DFT results

ReTiS4 (space group P-6m2), P = 2 GPa
functional: rev-vdW-DF2
lattice constant a: 3.268 Å
lattice constant c: 11.04 Å
density: 5.891 g/cm³
mean distance to the nearest neighbour: 2.407 Å
shortest distance from Ti to its first shell of neighbours: 2.415 Å
longest distance from Ti to its first shell of neighbours: 2.415 Å

MoReS3Se (space group Pmm2)
functional: SCAN
remark: doubtful: it includes the strain energy of another functional's geometry
energy of formation: -0.55 eV/atom

SiC (space group P3m1), +2% uniaxial strain parallel to [0001]
functional: EDIP (force field)
volume: 10.5 Å³/atom
experiment: unstrained SiC (R3m): volume = 10.36 Å³/atom (diffraction)

Cu4Pt (space group Immm), biaxially strained by +2.4% in the (001) plane
functional: WC
density of states within about 0.2 eV of the Fermi level: 0.347 states/eV per atom

In5BN4P2 (space group P3m1)
functional: SevenNet-0+D3(BJ) (machine-learned potential)
remark: without LO-TO splitting
top optical phonon: 764 cm-1

ordered Sn0.1Si0.4Ge0.5 (space group I-4), -0.8% uniaxial strain parallel to [001]
functional: HSE06@PBE
calculated band gap: 0.97 eV

ordered Si0.375Ge0.625 (space group Pm), biaxially strained by +2% in the (010) plane
functional: GFN1-xTB (tight binding)
energy relative to the unstrained cell: 7.985 meV/atom
mean in-plane stress, positive in tension: 2.678 GPa

Sn2Ag3Ni3 (space group P-4m2), biaxially strained by -3% in the (110) plane
functional: PBE
volume: 15.9 Å³/atom